Computed values

Formula	Space group	Case	lab value	Method	Remark	Result
O5 Sr1 V2	P2<sub>1</sub>/m, no. 11	substitutional yttrium impurity at the strontium site (Y<sub>Sr</sub>), 1 out of 4	-	vdW-DF	-	theoretical widest gap near the Fermi level 0.464 eV; theoretical gap between filled and empty levels 0.000 eV
Ga4Al3P3As4	Imm2	neutral As-on-P antisite (site 3 of 3), 28-atom cell	-	r2SCAN meta-GGA	-	theoretical widest gap near the Fermi level 1.618 eV; theoretical gap between filled and empty levels 1.618 eV
ordered Cs<sub>2</sub>S<sub>0.5</sub>Se<sub>0.5</sub>	R-3m, no. 166	substitutional nitrogen impurity at the sulfur site (NS), 1 out of 4	-	HSE06 hybrid DFT	-	theoretical widest gap near the Fermi level 1.612 eV; theoretical gap between filled and empty levels 1.612 eV; net spin moment of the cell 1 μB; largest spin moment on one atom 0.968 μB
Mg4SnSiO8	P3m1	neutral Mg vacancy (site 2 of 2), 42-atom cell	-	evGW@r2SCAN	-	theoretical widest gap near the Fermi level 3.013 eV; theoretical gap between filled and empty levels 1.896 eV
magnesium selenate	I-4, no. 82	substitutional niobium impurity at the selenium site (NbSe), 1 out of 8	-	HSE06 hybrid DFT	doubtful: the cells may be in different spin or electronic states, so their differences needn't come from the stated change	theoretical widest gap near the Fermi level 4.954 eV; theoretical gap between filled and empty levels 0.000 eV
Cd1 Mg2 Te4 Zn1	R3m, no. 160	neutral tellurium on the cadmium site (TeCd), 32-site supercell	-	ωB97X	-	theoretical widest gap near the Fermi level 5.231 eV; theoretical gap between filled and empty levels 5.231 eV
Bi2 O9 Si3	P6<sub>3</sub>/m, no. 176	substitutional gold impurity at the silicon site (AuSi), 1 out of 6	-	HSE06 hybrid DFT	-	theoretical widest gap near the Fermi level 2.289 eV; theoretical gap between filled and empty levels 1.465 eV; net spin moment of the cell 1 μB; largest spin moment on one atom 0.313 μB
Na3 O4 Pu1	Fmmm, no. 69	-	-	HSE06 hybrid DFT	-	theoretical widest gap near the Fermi level 2.466 eV; theoretical gap between filled and empty levels 2.466 eV; largest spin moment on one atom 3.335 μB
Ag1 Rb1 Se2 Zn1	C2/m, no. 12	substitutional nickel impurity at the silver site (NiAg), 1 out of 6	-	DD-r2SCANH	doubtful	theoretical widest gap near the Fermi level 2.999 eV
TiV3O8	Pm	neutral V vacancy (site 1 of 3), 24-atom cell	-	HISS	doubtful	theoretical widest gap near the Fermi level 2.346 eV
akimotoite (MgSiO3)	R-3	C substituting for O, 1 in 42	undoped MgSiO3 (enstatite, Pbca): band gap = 8.8 eV (300 K, normal-incidence specular reflectance)	HSE06 hybrid DFT	-	theoretical widest gap near the Fermi level 3.006 eV; theoretical gap between filled and empty levels 3.006 eV; net spin moment of the cell 2 μB; largest spin moment on one atom 0.972 μB
indium niobate	P2/c, no. 13	-	-	r2SCAN50	-	theoretical widest gap near the Fermi level 8.304 eV; theoretical gap between filled and empty levels 8.304 eV
ordered Mg<sub>0.125</sub>Zn<sub>0.875</sub>O	C2, no. 5	neutral vacant zinc site (VZn) (site 4 of 4), 32-site supercell	-	DFT-LDA	-	theoretical widest gap near the Fermi level 1.213 eV; theoretical gap between filled and empty levels 0.000 eV
Cl6 Fr2 In1 Li1	Fm-3m, no. 225	neutral vacant lithium site (VLi), 40-site supercell	-	r2SCAN+D4	-	theoretical widest gap near the Fermi level 3.679 eV; theoretical gap between filled and empty levels 0.000 eV
Hf6 S11 Se12 Te1 Ti6	P31m, no. 157	-	-	HSEsol	-	theoretical widest gap near the Fermi level 0.424 eV; theoretical gap between filled and empty levels 0.424 eV
Al2Se5	C2/m	neutral Se interstitial, 35-atom cell	-	rVV10	-	theoretical widest gap near the Fermi level 0.499 eV; theoretical gap between filled and empty levels 0.499 eV
delafossite copper gallium oxide	-	substitutional sulfur impurity at the oxygen site (SO), dopant: S, 12.5%	undoped CuGaO2 (R-3m): band gap = 2.55 eV (powder, optical absorption)	HSE06 hybrid DFT	-	theoretical widest gap near the Fermi level 2.407 eV; theoretical gap between filled and empty levels 2.407 eV
Mg1 S2 Te2 Zn3	Pm, no. 6	neutral magnesium on the zinc site (MgZn) (site 1 of 3), 32-site supercell	-	DD-r2SCANH	-	theoretical widest gap near the Fermi level 2.161 eV; theoretical gap between filled and empty levels 2.161 eV
germanium difluoride	P2<sub>1</sub>2<sub>1</sub>2<sub>1</sub>, no. 19	-	-	optB86b-vdW	-	theoretical widest gap near the Fermi level 4.070 eV; theoretical gap between filled and empty levels 4.070 eV
P1 Se4 Y1	P-1, no. 2	-	-	r2SCAN+D3(BJ)	-	theoretical widest gap near the Fermi level 1.485 eV; theoretical gap between filled and empty levels 1.485 eV
platinum(II) sulfide	P4<sub>2</sub>/m, no. 84	substitutional hafnium impurity at the platinum site (HfPt) (site 1 of 3), 1 out of 16	undoped PtS (P42/mmc): optical gap = 1.4 eV (at an unstated temperature, by diffuse reflectance)	HSE06 hybrid DFT	-	theoretical widest gap near the Fermi level 0.880 eV; theoretical gap between filled and empty levels 0.000 eV
ordered CdS<sub>0.5</sub>Se<sub>0.5</sub>	I2<sub>1</sub>2<sub>1</sub>2<sub>1</sub>, no. 24	-	-	HSE06 hybrid DFT	-	theoretical widest gap near the Fermi level 1.765 eV; theoretical gap between filled and empty levels 1.765 eV
double perovskite MgLa<sub>2</sub>GeO<sub>6</sub>	-	substitutional nickel impurity at the germanium site (NiGe), 1 out of 4	-	HSE03	doubtful	theoretical widest gap near the Fermi level 3.059 eV
Ag1 As2 In3 Te2	P-4m2, no. 115	substitutional gallium impurity at the indium site (GaIn) (next to 2 As and 2 Te), 1 out of 12	-	B1WC	-	theoretical widest gap near the Fermi level 0.363 eV; theoretical gap between filled and empty levels 0.363 eV
B4 Ga3 P7	I-4m2, no. 119	-	-	MS2	-	theoretical widest gap near the Fermi level 0.854 eV; theoretical gap between filled and empty levels 0.854 eV
Ca1 F5 Ti1	C2/c, no. 15	substitutional lead impurity at the titanium site (PbTi), dopant: Pb, 25%	-	LDA+U	-	theoretical widest gap near the Fermi level 1.702 eV; theoretical gap between filled and empty levels 0.000 eV
In2 N6 Sc3 Y1	P3m1, no. 156	substitutional oxygen impurity at the nitrogen site (ON) (site 1 of 6), 1 out of 24	-	HSE06 hybrid DFT	doubtful: the k-mesh, or the interpolation on it, may be too coarse	theoretical widest gap near the Fermi level 1.439 eV
Al1 Ga3 In4 P8	Cm, no. 8	neutral vacant phosphorus site (VP) (next to 1 Al and 3 In), 32-site supercell	-	r2SCAN meta-GGA	doubtful: the moment doesn't fit the electron count, so bands are partly filled on this k-mesh	theoretical widest gap near the Fermi level 0.294 eV; theoretical gap between filled and empty levels 0.000 eV
AgGeAsO5	C2/c	neutral H interstitial, 32-atom cell	-	HSE06 hybrid DFT	-	theoretical widest gap near the Fermi level 2.033 eV; theoretical gap between filled and empty levels 0.000 eV
bismuth oxyselenide	I4/mmm, no. 139	-	-	optB88-vdW	-	theoretical widest gap near the Fermi level 0.592 eV; theoretical gap between filled and empty levels 0.592 eV
barium zincate	Cmcm, no. 63	neutral oxygen self-interstitial (O<sub>i</sub>), 32-site supercell	-	GGA-PBEsol	-	theoretical widest gap near the Fermi level 2.422 eV; theoretical gap between filled and empty levels 2.422 eV
ordered PbS<sub>0.875</sub>Se<sub>0.125</sub>	Cmmm, no. 65	-	-	HSE06 hybrid DFT	-	theoretical widest gap near the Fermi level 0.804 eV; theoretical gap between filled and empty levels 0.804 eV